Ca2N [R-3m] by r2SCAN → atomic volume 24.1 Å³/atom; vs experiment: volume 24.02 Å³/atom (298 K, diffraction)
WSe2, sheet by HSE06@PBE → CBM depth below vacuum 3.10 eV
AuAgCs2O2 [C2/m], 1 + 1 superlattice by PBEsol → E_form -0.83 eV per atom
Bi2SeTe2, two-dimensional (2D) nanosheet by PBE+D3(BJ) → ionization energy 5.34 eV
tetragonal BTO by revPBE → atomic volume 13.7 Å³/atom; vs experiment: volume 12.86 Å³/atom (diffraction)
fcc calcium by SCAN → density of electronic states g(E) within roughly 0.4 eV on either side of the Fermi level 1.071 states/eV per atom
CaSrN [P2/m], 1 + 1 superlattice by WC → density of electronic states g(E) within roughly 0.4 eV on either side of the Fermi level 0.321 states/eV per atom
CuAu-ordered GaP0.5As0.5 by PBEsol → lattice constant a 3.922 Å, c 5.548 Å, density 4.774 g/cm^3, mean nearest-neighbour distance 2.388 Å, mean Ga–neighbor distance (4 nearest neighbors) 2.402 Å